First-principles data

Q: What does N12 give for trigonal LiNbO<sub>3</sub> (under biaxial strain of +1% in the (11-20) plane, other dimensions fixed)?
A: The strain-induced change in total energy is 1.203 meV/atom and the mean biaxial stress (tension positive) is 2.749 GPa.

Task: estimate the r2SCAN+D3(BJ)-ATM result for RhClIBr (C2).
Answer: direction-averaged hole mass m<sub>h</sub> (harmonic mean) 2.558 m0, largest normal-mode wavenumber at the simulation cell's Brillouin-zone center 290.3 cm-1 and RhClI<sub>2</sub>–RhClBr<sub>2</sub> mixing energy (C2/m endmembers as reference) 5.850 meV/atom

Task: estimate the RPA@r2SCAN result for LiMgGaO<sub>3</sub> (Imm2).
Answer: formation energy from the elements -2.49 eV atom⁻¹

Q: What does PET-OMat-S (machine-learned potential) give for CaZrO<sub>3</sub> (R-3) (remark: without LO-TO splitting)?
A: The ω<sub>max</sub>(Γ) is 625 cm-1.

Task: estimate the HSE06 hybrid DFT result for ordered Ba<sub>2</sub>Sb<sub>0.5</sub>As<sub>0.5</sub> (Cmcm).
Answer: polycrystalline longitudinal sound velocity 2.995 km s⁻¹, v<sub>t</sub> (polycrystal) 1.732 km s⁻¹ and θ<sub>D</sub>^el 165.7 K

Q: What does HSE06 hybrid DFT give for Mg2LaZnP3 (P63/mmc)?
A: The elastic stiffness coefficient c<sub>13</sub> is 33.15 GPa, the elastic stiffness coefficient c<sub>33</sub> is 121.8 GPa, the elastic stiffness coefficient c<sub>44</sub> is 29.41 GPa, the isotropic Poisson ratio (VRH) is 0.255, the polycrystalline longitudinal sound velocity is 5.800 km s⁻¹ and the v<sub>t</sub> (polycrystal) is 3.326 km s⁻¹.

Task: estimate the HSE06 hybrid DFT result for CaO2 (Cmcm) (-1.5% biaxial strain in the (001) plane).
Answer: atomic volume 14.0 Å³/atom

Q: What does HSE06 hybrid DFT give for Sc<sub>2</sub>GaN<sub>3</sub> (P3m1)?
A: The computed direct band gap is 3.516 eV.

Task: estimate the r2SCAN meta-GGA result for ScVO<sub>4</sub> (Cmcm).
Answer: incompressibility 92 GPa
Experimentally, ScVO4 (zircon, I41/amd) has a bulk modulus of 178 GPa (300 K, high-pressure powder XRD).

Task: estimate the HSE06 hybrid DFT result for Al5P2As2N (R3m).
Answer: effective mass of electrons 0.20 m0

Task: estimate the DFT (PBEsol) result for PbMgSnS<sub>3</sub> (P3m1) (lattice parameters set to PbCdSnS<sub>3</sub> values).
Answer: computed band-gap energy 0.26 eV

Q: What does HSE06 hybrid DFT give for Sc2Nb2SnGe (Imma)?
A: The density of states within about 0.4 eV of the Fermi energy is 0.644 states/eV per atom and the largest normal-mode wavenumber at the simulation cell's Brillouin-zone center is 263.8 cm-1.

Task: estimate the HSE06 hybrid DFT result for MgCdZnTe<sub>3</sub> (Imm2).
Answer: atomic volume 32.6 Å³/atom

Task: estimate the r2SCAN meta-GGA result for Li<sub>2</sub>AuGe (F-43m).
Answer: density of states within about 0.2 eV of the Fermi energy 0.251 states/eV per atom, mean carrier speed at the Fermi energy 9.975 10⁵ m/s, free-carrier plasma energy averaged over all directions 6.838 eV and mean ρ<sub>0</sub> × λ over crystal directions 11.03 10⁻¹⁶ Ω m²

Q: What does DD-RSH-CAM give for CaZn4O5 (I4/mmm)?
A: The computed band-gap energy is 3.93 eV.

Task: estimate the RS-DDH result for Au2SiSe3 (Cc).
Answer: computed direct band gap 2.041 eV

Task: estimate the r2SCAN+D3(BJ) result for HgGaBr<sub>4</sub> (P-1).
Answer: density ρ 5.214 g/cm3, average nearest-neighbor distance ⟨d<sub>NN</sub>⟩ 2.378 angstrom, lattice parameter a 6.690 angstrom, unit-cell edge length b 6.773 angstrom, c 9.791 angstrom and mean first-shell distance at the Br site 2.404 angstrom

Q: What does r2SCAN meta-GGA give for ScPdAu<sub>4</sub> (C2/m)?
A: The e-ph coupling constant is 0.278 and the electronic mean free path at T = 300 K is 9.837 nm.

Task: estimate the PBEsol+SOC result for AlMoSiN (P6<sub>3</sub>mc).
Answer: computed band-gap energy 0.00 eV

Task: estimate the MS-B86bl result for wurtzite GaAs (+2.25% [0001]/[11-20] shear strain).
Answer: computed band-gap energy 0.48 eV
Experiment gives unstrained GaAs (F-43m) a band gap of 1.43 eV (bulk).

Task: estimate the SevenNet-l3i5 (machine-learned potential) result for ScCoH<sub>6</sub> (R-3m) (remark: without LO-TO splitting).
Answer: ω<sub>max</sub>(Γ) 1991 cm-1

Task: estimate the PBEsol+DMFT result for Ti4N3 (Cmmm).
Answer: computed band-gap energy 0.00 eV

Q: What does r2SCAN meta-GGA give for Ag<sub>2</sub>CdSnS<sub>4</sub> (Pm) (+1.5% axial strain in the [100] direction)?
A: The lattice parameter a is 6.881 angstrom, the unit-cell edge length b is 4.010 angstrom, the c is 7.222 angstrom, the density ρ is 4.792 g/cm3, the average nearest-neighbor distance ⟨d<sub>NN</sub>⟩ is 2.449 angstrom and the shortest S nearest-neighbour distance is 2.386 angstrom.
In experiments on unstrained Ag2CdSnS4 (orthorhombic, Cmc21), the density is 4.9521 g/cm³ (X-ray density).

Task: estimate the DFT (PBEsol) result for HfMo5Ge2 (P-4m2).
Answer: atomic volume 15.3 Å³/atom

Task: estimate the PET-OMAD-S (machine-learned potential) result for Y2C electride (R-3m).
Answer: atomic volume 22.2 Å³/atom
As measured, it has a volume of 22.71 Å³/atom (diffraction).

Q: What does r2SCAN+D3(BJ) give for RaSnF6 (R-3) (at 6 GPa) (remark: without LO-TO splitting)?
A: The ω<sub>max</sub>(Γ) is 593 cm-1.

Q: What does HSE06 hybrid DFT give for TiSiC2 (R3m) (+2% biaxial strain in the (0001) plane)?
A: The atomic volume is 11.9 Å³/atom.

Q: What does MACE-MPA-0 (machine-learned potential) give for Au1 N1 Zr3 (Pm$\bar{3}$m, No. 221)?
A: The polycrystalline longitudinal sound velocity is 4.895 km s⁻¹, the v<sub>t</sub> (polycrystal) is 2.522 km s⁻¹ and the θ<sub>D</sub>^el is 323.1 K.

Q: What does SevenNet-l3i5 (machine-learned potential) give for AlScZr<sub>2</sub> (Pmm2) (remark: doubtful: it relaxed to a cell whose proportions differ from the given one's by over 8%; without LO-TO splitting)?
A: The ω<sub>max</sub>(Γ) is 239 cm-1.

Q: What does r2SCAN meta-GGA give for AgPN<sub>2</sub> (I-42d) (P = 4 GPa)?
A: The lowest zone-centre optic mode frequency (negative when imaginary) is 101.6 cm-1, the average high-frequency dielectric constant is 5.504, the long-wavelength refractive index n<sub>∞</sub> averaged over polarisation directions is 2.346 and the birefringence Δn (n<sub>e</sub> − n<sub>o</sub>) is -0.058.

Q: What does PBEsol+D3 give for Rb<sub>3</sub>NaAuICl<sub>2</sub> (Pm) (+2.25% [100]/[010] shear strain)?
A: The strain-induced change in total energy is 0.315 meV/atom and the tangential stress is 0.141 GPa.

Q: What does BEEF-vdW give for VGa (Cmcm)?
A: The density of states within about 0.2 eV of the Fermi energy is 0.580 states/eV per atom and the mean carrier speed at the Fermi energy is 2.822 10⁵ m/s.